Ba2GaTaO6 (Fm-3m), substitutional Na impurity at the Ba site, 1 in 8 by r²SCAN → unit cell dimension a 8.045 Å, mean distance between the dopant and its 12 nearest neighbours 2.845 Å, volume change per atom -0.956 %
palladium, Ag at a substitutional site, 1 in 27 by PBE → unit cell dimension a 3.946 Å, mean distance between the dopant and its 12 nearest neighbours 2.797 Å, volume change per atom 0.532 %
HfZr2Se5Te (Cm) by PBE+D3(BJ) → unit cell dimension a 13.96 Å, cell parameter along the b axis 3.739 Å, length of lattice vector c 8.970 Å, mass density 6.512 g cm⁻³, mean nearest-neighbour distance 2.687 Å, interaxial angle β in the conventional cell 105.8 deg
FeCoNi2B4 (Pm) by LDA → unit cell dimension a 3.854 Å, cell parameter along the b axis 2.977 Å, length of lattice vector c 5.226 Å
ThSiS (I4/mmm), substitutional Cl impurity at the S site, 1 in 10 by r²SCAN → unit cell dimension a 3.920 Å, length of lattice vector c 17.18 Å, mean distance between the dopant and its 5 nearest neighbours 2.998 Å, volume change per atom 0.181 %
Hf5C2N3 (C2/m), substitutional S impurity at the N site (site 1 of 2), 1 in 9 by PBE → unit cell dimension a 10.86 Å, cell parameter along the b axis 3.272 Å, length of lattice vector c 8.025 Å, mean distance between the dopant and its 6 nearest neighbours 2.474 Å, volume change per atom 3.077 %
Ni3RuSi8 (Pm-3m) by PBE → unit cell dimension a 5.492 Å
WMoCuAl5 (P4/mmm) by PBEsol → unit cell dimension a 3.755 Å, length of lattice vector c 8.178 Å
monoclinic ZrO2 (P21/c) by PBE → unit cell dimension a 5.192 Å, cell parameter along the b axis 5.245 Å, length of lattice vector c 5.380 Å, mass density 5.668 g cm⁻³, mean nearest-neighbour distance 2.095 Å, interaxial angle β in the conventional cell 99.66 deg [lab value: a = 5.147, b = 5.204, c = 5.313 Å (X-ray powder diffraction, on the paper's own axes), density 5.68 g/cm³ (α)]
Hf2CSn MAX phase, substitutional Pb impurity at the Sn site, 12.5% Pb by r²SCAN → unit cell dimension a 3.337 Å, length of lattice vector c 14.39 Å, mean distance between the dopant and its 12 nearest neighbours 3.210 Å, volume change per atom 0.491 %
GaAl4N5 (Imm2), C substituting for N (next to 2 Al and 2 Ga), 20% C by PBEsol → unit cell dimension a 3.078 Å, cell parameter along the b axis 15.80 Å, length of lattice vector c 4.507 Å, mean distance between the dopant and its 4 nearest neighbours 1.997 Å, volume change per atom 2.837 %
TaNbC (P3m1), substitutional Sc impurity at the Nb site (site 1 of 3), 16.7% Sc by PBEsol → unit cell dimension a 3.107 Å, length of lattice vector c 14.94 Å, mean distance between the dopant and its 3 nearest neighbours 2.255 Å, volume change per atom 1.218 %
In4AlP5 (R3m), substitutional Ge impurity at the P site (site 1 of 5), 5% Ge by PBEsol → unit cell dimension a 4.103 Å, length of lattice vector c 50.42 Å, mean distance between the dopant and its 4 nearest neighbours 2.519 Å, volume change per atom 0.652 %
MgGaN (P4/nmm) by PBEsol → unit cell dimension a 3.167 Å, length of lattice vector c 7.451 Å
Ga4TeSe2S (P3m1), substitutional Br impurity at the S site, 1 in 4 by PBE+D3(BJ) → unit cell dimension a 3.850 Å, length of lattice vector c 15.91 Å, mean distance between the dopant and its 3 nearest neighbours 2.721 Å, volume change per atom 1.520 %
NaLiTa2O6 (R3), substitutional Pb impurity at the Na site, 1 in 4 by PBE → unit cell dimension a 5.477 Å, length of lattice vector c 13.89 Å, mean distance between the dopant and its 6 nearest neighbours 2.601 Å, volume change per atom 2.982 %